Calculated properties

With DFT-PBEsol, we obtain for the (010) surface of TiV2C2 (Immm) (8.0 Å film) a computed energy gap of 0.00 eV. Calculations on CaAgAuGeS4 (C2) with SCAN+rVV10 yield a computed energy gap of 0.90 eV. With HISS, we obtain for the tetragonal ScZrTe (001) surface (P4/nmm, No. 129) (d_slab = 7.9 Å) a computed energy gap of 0.00 eV. Calculations on the tetragonal CaMgGa₃ (100) surface (I4̄m2, No. 119) (d_slab = 4.2 Å) with DFT-HSE06 yield a computed energy gap of 0.00 eV. With DFT-r2SCAN, we obtain for the rhombohedral AgAlS₂ (101̄0) surface (R3̄m, No. 166) (d_slab = 10.1 Å) (remark: doubtful: the gap is so narrow that the bands may be crossed or inverted) a computed energy gap of 0.07 eV. In experiments on AgAlS2 (I-42d), the band gap is 3.19 eV (the energy of the direct band-edge exciton, at 300 K, by thermoreflectance spectroscopy, on a single crystal). With DFT-PBEsol, we obtain for the (010) surface of CoCu5Al4 (C2/m) (7.9 Å film) a computed energy gap of 0.00 eV. With DFT (LDA), we obtain for the tetragonal Zr₃Se (110) surface (I4̄, No. 82) (d_slab = 7.8 Å) a computed energy gap of 0.00 eV. Calculations on the tetragonal CaCo₄Sn₆ (001) surface (I4̄2m, No. 121) (d_slab = 9.3 Å) with mBEEF yield a computed energy gap of 0.00 eV. Calculations on rhombohedral PtPd₂Au (R3̄m, No. 166) with HSE12s yield a computed energy gap of 0.00 eV. Calculations on the (110) surface of Nb5Ir4Pd (P4/mmm) (8.0 Å film) with DFT-r2SCAN yield a computed energy gap of 0.00 eV. Calculations on the monoclinic V₃PtN (100) surface (C2/m, No. 12) (d_slab = 17.6 Å) with DFT-HSE06 yield a computed energy gap of 0.00 eV. With DFT-HSE06, we obtain for tetragonal Ca₂Ru₂BC (P4mm, No. 99) a computed energy gap of 0.00 eV. With TASK, we obtain for an atomically thin sheet of monoclinic PdBr₃ (C2/m, No. 12) (1-layer-thick film) a computed energy gap of 0.00 eV. Calculations on tetragonal V₄Al₅ (I4/mmm, No. 139) with vdW-DF2 yield a computed energy gap of 0.00 eV. Calculations on monoclinic Hf₂SnS₄Se₂ (Cm, No. 8) with HSE06+D3 yield a computed energy gap of 1.45 eV. Calculations on a (110) film of Zr8Sn (about 14 Å thick ({100} on the underlying cubic axes)) with DFT-r2SCAN yield a computed energy gap of 0.00 eV.